{"compound": "MgMnZnN3", "space_group": "Cc, #9", "system": "NM calculation", "method": "PBE", "mean atomic volume [Å³ per atom]": 11.7}
{"compound": "C49 TiSi2", "system": "-0.75% isotropic strain within the (001) plane", "method": "PBEsol", "maximum distance from Si to its first-shell neighbors [angstrom]": 3.092, "εzz (z normal to the (001) plane) [%]": 0.410}
{"compound": "MoCrO6", "space_group": "Amm2, #38", "method": "r2SCAN+rVV10", "mean atomic volume [Å³ per atom]": 13.8}
{"compound": "Sr2GeMnO6", "space_group": "P-3m1, #164", "system": "P = 4.5 GPa", "method": "MACE-MPA-0 (machine-learned potential)", "remark": "not the ground state", "mean atomic volume [Å³ per atom]": 12.4}
{"compound": "fluorite-type SnO2", "method": "PBE", "density of states N(E) averaged over approximately EF ± 0.2 eV [states/eV per atom]": 0.032}
{"compound": "ThNi4Al8", "space_group": "I4/mmm, #139", "method": "PET-OMat-S (machine-learned potential)", "formation energy from the elements [eV/atom]": -0.56}
{"compound": "LaLuNi2O6", "space_group": "Imm2", "system": "no spin", "method": "LDA", "remark": "doubtful: it includes the strain energy of another functional's geometry", "total energy relative to the FM-initialised calculation [meV per Ni atom]": -0.28}
{"compound": "TiW3Co8", "space_group": "P-4m2", "system": "on the lattice of TiNb3Co8", "method": "PBE", "remark": "doubtful: the run may have ended in a false, metastable or unconverged electronic or spin state", "density of states N(E) averaged over approximately EF ± 0.4 eV [states/eV per atom]": 1.616, "maximum local spin moment [μB]": 0.000}
{"compound": "CaMgNH", "space_group": "I41md, #109", "system": "+1.5% isotropic strain within the (100) plane", "method": "LDA", "mean atomic volume [Å³ per atom]": 13.3}
{"compound": "ordered K0.5Li0.5O4I", "space_group": "R-3m, #166", "system": "P = 5 GPa", "method": "GLLB-SC", "calculated smallest valence-to-conduction band gap at the same k-point [eV]": 4.298}
{"compound": "Cd5Ga3", "space_group": "Pmmm, #47", "system": "+3% isotropic strain within the (010) plane", "method": "PET-MAD-S 1.6 (machine-learned potential)", "mean atomic volume [Å³ per atom]": 20.9}
{"compound": "β-RuTa", "method": "PBEsol", "mean atomic volume [Å³ per atom]": 15.5, "experiment": "volume 16.19 Å³/atom (diffraction)"}